First-principles data

At the PBEsol level, tetragonal Co₂CaAs₂ (I4/mmm, no. 139) shows a density of states within about 0.2 eV of the Fermi level of 0.568 states/eV per atom, a spin polarisation near the Fermi level of 23.90 % and a largest spin moment on one atom of 0.607 μB. Measurements on Co2CaAs2 (I4/mmm) find an ordered moment of 0.37 μB (for Co, 10 K, saturation magnetisation).
According to r²SCAN+rVV10, SiMnSe4 (C2/m) (-1% biaxial strain in the (100) plane) has a density of states within about 0.2 eV of the Fermi level of 0.119 states/eV per atom, a spin polarisation near the Fermi level of 15.34 %, a largest spin moment on one atom of 3.212 μB, an energy relative to the unstrained cell of 1.885 meV/atom and a mean in-plane stress, positive in tension of -1.532 GPa.
At the HSE06 level, trigonal Sn₂NbS₅Se (P3m1, no. 156) (-2.25% strain along [112̄0], no Poisson relaxation) shows a density of states within about 0.2 eV of the Fermi level of 0.185 states/eV per atom.
At the optB86b-vdW level, CoGe2 (C2/m) shows a density of states within about 0.2 eV of the Fermi level of 0.469 states/eV per atom.
According to r²SCAN+rVV10, monoclinic Ni₅Ti (C2/m, no. 12) has a density of states within about 0.2 eV of the Fermi level of 1.008 states/eV per atom and an energy relative to the Cmmm structure of 14.56 meV/atom.
At the r²SCAN level, cubic Co₂W (Fd3̄m, no. 227) (treated as non-magnetic) shows a density of states within about 0.2 eV of the Fermi level of 1.528 states/eV per atom.
At the HSE06 level, monoclinic Co₄Ge (C2/c, no. 15) (treated as non-magnetic) shows a density of states within about 0.2 eV of the Fermi level of 0.472 states/eV per atom.
At the LDA level, SrAuBi (P-6m2) shows a density of states within about 0.2 eV of the Fermi level of 0.252 states/eV per atom and a mean Fermi velocity of 3.952 10⁵ m/s.